Compound, Space group, Case, experiment, Functional, Remark, Result
TlAg2AsS4, I222, "(0 0 1) surface, 12.1 Å slab", -, LDA, -, computed Eg (direct) 1.025 eV
CdZn2Se3, P21/m, "sheet, 2 layers", -, r²SCAN+D3(BJ), -, computed Eg (direct) 2.123 eV
GaSn2CuO4, C2/m, "(1 0 0) surface, 5.6 Å slab", -, mBEEF, -, computed Eg (direct) 2.546 eV
rock-salt PbTe, Fm-3m, "(110) surface, 13.7 Å film", "bulk PbTe (rocksalt, Fm-3m): smallest direct gap = 0.32 eV (300 K)", PBEsol, -, computed Eg (direct) 0.777 eV
AuCsC2, P4/mmm, "(1 1 0) surface, 16.7 Å slab", -, HSE06, -, computed Eg (direct) 2.700 eV
Ga2Te5, I4/m, "(1 0 1) surface, 15.4 Å slab", "Ga2Te5 (I4/m): smallest direct gap = 1.36 eV (film, optical absorption corrected for scattering)", r2SCAN, -, computed Eg (direct) 1.271 eV
Cu2HgGeS3Te, Cm, "(010) surface, 11.9 Å film", -, HSE06, -, computed Eg (direct) 1.618 eV
SnTa2O6, C2/m, -, -, HISS, -, computed Eg (direct) 4.327 eV
CoLaC2, Amm2, "(1 1 0) surface, 11.8 Å slab", -, PBEsol, doubtful: the gap is so narrow that the bands may be crossed or inverted, computed Eg (direct) 0.069 eV
CsClF, I4/mmm, "(1 1 0) surface, 9.0 Å slab", -, HSE06, -, computed Eg (direct) 4.943 eV
Bi2ScSbSe6, Cm, "atomically thin sheet, 1 monolayer", -, HISS, -, computed Eg (direct) 1.996 eV; directionally averaged hole effective mass (harmonic mean) 0.674 m_e
MgCdZnSe3, Imm2, "(010) surface, 8.3 Å film", -, PBEsol+D3(BJ), -, computed Eg (direct) 1.806 eV
ZnCd2Te3, Cc, "(0 1 0) surface, 20.2 Å slab", -, HSE06, -, computed Eg (direct) 1.966 eV
Cd3S2Te, Imm2, "(1 0 0) surface, 6.4 Å slab", -, r2SCAN, -, computed Eg (direct) 2.063 eV
CdBeO2, I-42d, "(1 1 0) surface, 4.9 Å slab", -, HSE03, -, computed Eg (direct) 3.146 eV
MgZn3O4, I4/mmm, "(100) surface, 10.6 Å film", "Mg0.25Zn0.75O (alloy, wurtzite, P63mc): band gap = 3.8 eV (film, 300 K, optical absorption)", PBEsol+D3(BJ), -, computed Eg (direct) 1.476 eV